When LaTiSiGe2 (space group I-4m2) is calculated with PET-OMat-S (machine-learned potential), the V/N is 20.1 Å3/atom.
We ran GFN1-xTB (tight binding) on CuPt-type In0.5Ga0.5P and found that its V/N is 24.1 Å3/atom.
When Sc3SeP2 (space group Immm) is calculated with HSE06, the V/N is 19.1 Å3/atom.
We ran r2SCAN+SOC on SrMgCu2Cd2 (space group P-3m1) and found that its V/N is 22.0 Å3/atom.
We ran PET-OMAD-S (machine-learned potential) on Zr4V3CrGe4 (space group C2/m) (at 15 GPa) and found that its V/N is 14.9 Å3/atom.
When Zn2HgS3 (space group I2_12_12_1) is calculated with Stillinger-Weber (force field), the V/N is 20.3 Å3/atom.
We ran PBEsol on Sr2RhAl (space group R3m) and found that its V/N is 32.0 Å3/atom.
We ran PET-MAD-S 1.6+D3(BJ) (machine-learned potential) on ordered In0.5Ga0.5Se (space group P3m1) (at 1.5 GPa) and found that its V/N is 25.6 Å3/atom.
When Cr3Si-type Nb3Si (uniaxial strain ∥ [110]: +0.5%) is calculated with MS-PBEl, the V/N is 16.5 Å3/atom. As measured, unstrained Nb3Si (Pm-3m) has a volume of 18.79 Å³/atom (diffraction).
We ran HSE06 on CuAuSb4 (space group Fdd2) and found that its V/N is 24.6 Å3/atom.
We ran SevenNet-0 (machine-learned potential) on zirconium oxide (ZrO2) (space group P4_2/nmc) and found that its V/N is 11.8 Å3/atom. When it is measured, the volume is 11.13 Å³/atom (diffraction).
We ran r2SCAN on hafnon (hafnium orthosilicate) (at 20 GPa) and found that its V/N is 10.0 Å3/atom. Measurements on HfSiO4 (I41/amd) at ambient pressure find a volume of 10.73 Å³/atom (diffraction).